Computed values

Compound  Symmetry  System  Theory  Result  expt.
orthorhombic Ni2AlB2  Cmmm, No. 65  -  r2SCAN meta-GGA  volume 9 Å³ per atom  -
orthorhombic Zr2AlGeSi2(113)  Amm2, No. 38  -  r2SCAN meta-GGA  γ_surf 1.6 J/m^2  -
cubic SiO2  Ia-3, No. 206  -  r2SCAN meta-GGA  magnetization M 0.0 Bohr magnetons per atom  -
hexagonal MgTa2N3  P63/mcm, No. 193  -  r2SCAN meta-GGA  G 220 GPa; Young modulus 529 GPa  -
hexagonal Mn2W3N5  P-6m2, No. 187  -  r2SCAN meta-GGA  D_calc 11.96 g/cm³; decomposition energy ΔE_d (compound minus competing phases) 66 meV atom⁻¹; cohesive energy of the solid 5.96 eV atom⁻¹; electronic density of states at the Fermi level N(E_F) 0.17 per eV per atom  -
Hf7Nb2N9  Fm-3m  neutral N vacancy  r2SCAN meta-GGA  total magnetic moment difference (cell with one vacancy minus perfect cell) 0.00 μ_B  -
NbBO4  I41/amd  -  r2SCAN, with faces that a learned potential relaxed and DFT didn't  formation energy of a 5 nm nanoparticle from MLIP-relaxed slabs (no DFT relaxation) -2.709 eV atom⁻¹  -
Ta3CrC4  Pm-3m  -  GGA-PBEsol  magnetization M 0.3 Bohr magnetons per atom  -
tetragonal Ta3Ge  P42/n, No. 86  -  r2SCAN meta-GGA  magnetization M 0.0 Bohr magnetons per atom  -
tetragonal Ti2Ta3Au2  I4/mmm, No. 139  -  r2SCAN meta-GGA  magnetization M 0.0 Bohr magnetons per atom  -
tetragonal Ti3Ru3AlPb  I4/mmm, No. 139  NSP calculation  r2SCAN meta-GGA  volume 16 Å³ per atom  -
monoclinic TlBa15W7TcO40  Cm, No. 8  -  HSE06 hybrid DFT  volume 15 Å³ per atom  -
rhombohedral Zn2GeO4  R-3, No. 148  -  r2SCAN meta-GGA  bulk modulus K 122 GPa  bulk modulus = 117.8 GPa (powder, 295 K, synchrotron X-ray diffraction in a diamond anvil cell)
monoclinic La2AgSbO6(11-2)  P21/c, No. 14  -  r2SCAN meta-GGA  γ_surf 1.0 J/m^2  -
cubic CoSeS  P213, No. 198  -  r2SCAN meta-GGA  magnetization M 0.3 Bohr magnetons per atom  -
cubic NiRhAl2  Fm-3m, No. 225  -  r2SCAN meta-GGA  E_form -0.9 eV atom⁻¹  -
Zr2Ge3  Pmmn  -  r2SCAN meta-GGA  G 75 GPa; Young modulus 187 GPa  -
monoclinic Cu2PdGeO4  C2/m, No. 12  -  r2SCAN meta-GGA  E_form -1.0 eV atom⁻¹  -
Th2GeSi3  Imm2  -  HSE06 hybrid DFT  E_form -0.6 eV atom⁻¹  -
monoclinic HgBe2Te3  Cc, No. 9  -  r2SCAN+rVV10  G 29 GPa; Young modulus 74 GPa  -
tetragonal Cu2CdGaO4  I-42m, No. 121  -  HSE06 hybrid DFT  calculated band gap 0.0 eV  -
TaPt2  Immm  (013) surface  r2SCAN meta-GGA  electron work function 5.0 eV  -
CaLaAlGeN4  I-4  -  HSE06 hybrid DFT  volume 14 Å³ per atom  -
tetragonal BiCuOTe  P4/nmm, No. 129  H at an interstitial site  the study of a defect (r2SCAN, against HSE06's band edges)  formation energy of the defect with the Fermi level at mid-gap, under growth conditions that favour it 1.60 eV  -